First-principles data

orthorhombic strontium oxide SrO3 (Aea2) | HSE06 | theoretical least direct gap: 4.48 eV
CaNiSi2O6 clinopyroxene | HSE06 | theoretical least direct gap: 6.04 eV
orthorhombic lithium calcium phosphide LiCaP (Pnma) | HSE06 | theoretical least direct gap: 2.03 eV | density: 2.27 g/cm³ | energy above competing phases: -78 meV/atom
tetragonal AgIn3Sb2Te2 (P-4m2) | HSEsol | theoretical least direct gap: 0.44 eV | density: 5.91 g/cm³ | energy above competing phases: 7 meV/atom
rhombohedral LiNO3 (R-3c) | r²SCANh | theoretical least direct gap: 5.17 eV | density: 2.44 g/cm³ | energy above competing phases: -264 meV/atom; vs measured: density 2.38 g/cm³ (298 K)
monoclinic ordered Cs1.5Na0.5S (P21/m) | HSE06 | theoretical least direct gap: 3.57 eV
triclinic SrLaTa2O3N3 (P1) | HSE06 | theoretical least direct gap: 2.04 eV
tetragonal Li2MgGeTe4 (I-4) | HSEsol | theoretical least direct gap: 2.15 eV | theoretical band gap with spin-orbit coupling: 1.64 eV | density: 4.23 g/cm³ | energy above competing phases: 26 meV/atom
MgGa2GeN4 (Pmn21) | HSE06 | theoretical least direct gap: 3.63 eV
rhombohedral mercury hafnium sulfide HgHfS2 (R-3m) | HSE06 | theoretical least direct gap: 0.69 eV
YAlCO (P63mc) | HSE06 | theoretical least direct gap: 3.14 eV | theoretical band gap with spin-orbit coupling: 2.23 eV
MgOsO4 (Cmmm) | r2SCAN | theoretical least direct gap: 0.45 eV
La2O2(O2) (P21/m), no spin | r²SCAN0 | theoretical least direct gap: 6.19 eV | density: 5.92 g/cm³
monoclinic lutetium molybdenum oxide LuMoO4 (P2/c) | r²SCANh | theoretical least direct gap: 1.43 eV | theoretical band gap with spin-orbit coupling: 1.26 eV | density: 7.99 g/cm³ | energy above competing phases: -9 meV/atom
CaSc2O4 (Pnma) | r2SCAN | theoretical least direct gap: 4.03 eV
InAlN2 (Pmc21) | HSE06 | theoretical least direct gap: 2.54 eV | theoretical band gap with spin-orbit coupling: 2.54 eV; vs measured: Al0.5In0.5N (alloy, wurtzite, P63mc): optical gap 2.56 eV (film, sputtered on sapphire, degenerate n-type 10^20-10^21 cm-3, Burstein-Moss shifted)
monoclinic PbSiTe2 (Pm) | HSE06 | theoretical least direct gap: 0.90 eV
monoclinic KCu2H3P2O8F2 (C2/m) | r²SCAN+U+rVV10 | theoretical least direct gap: 2.21 eV
monoclinic barium hafnium oxide Ba2Hf3O8 (C2/m) | PBE0 | theoretical least direct gap: 6.51 eV | density: 7.30 g/cm³ | energy above competing phases: 77 meV/atom
PbZrO4 (P2/c) | HSE06 | theoretical least direct gap: 3.52 eV | theoretical band gap with spin-orbit coupling: 3.36 eV
cubic magnesium iron oxide Mg6FeO8 (Fm-3m) | HSE06 | theoretical least direct gap: 1.55 eV
KVO3 (Pbcm) | HSE06 | theoretical least direct gap: 4.65 eV; vs measured: band gap 3.1 eV (powder, 295 K, diffuse reflectance)
tetragonal sodium gallium sulfide NaGaS2 (I-42d) | HSE06 | theoretical least direct gap: 3.81 eV | theoretical band gap with spin-orbit coupling: 3.80 eV | density: 2.81 g/cm³ | energy above competing phases: -38 meV/atom
monoclinic strontium magnesium uranium oxide Sr2MgUO6 (P21/c) | HSE06 | theoretical least direct gap: 4.04 eV
cubic magnesium iron chromium oxide MgFeCr4O8 (F-43m) | HSE06 | theoretical least direct gap: 2.72 eV
chalcopyrite CuGaSe2 | HSE06 | theoretical least direct gap: 1.41 eV; vs measured: band gap 1.72 eV (chalcopyrite)
monoclinic lithium erbium copper bromide Li2ErCuBr6 (C2) | HSEsol (remark: 4f levels left out) | theoretical least direct gap: 4.37 eV | theoretical band gap with spin-orbit coupling: 4.17 eV
Sr3Al2O6 (I4/mmm) | HSE06 | theoretical least direct gap: 3.86 eV | theoretical band gap with spin-orbit coupling: 3.68 eV; vs measured: Sr3Al2O6 (Pa-3): band gap 6.3 eV
3C-GeC | HSE06 | theoretical least direct gap: 4.54 eV
MgHgO2 (R-3m) | HSE06 | theoretical least direct gap: 1.93 eV | density: 9.09 g/cm³ | energy above competing phases: 204 meV/atom
tetragonal In2TeO6 (P42/mnm) | HSE06 | theoretical least direct gap: 2.45 eV
orthorhombic rubidium tin oxide Rb2SnO2 (P212121) | HSE06+D3 | theoretical least direct gap: 3.10 eV | density: 4.68 g/cm³ | energy above competing phases: -13 meV/atom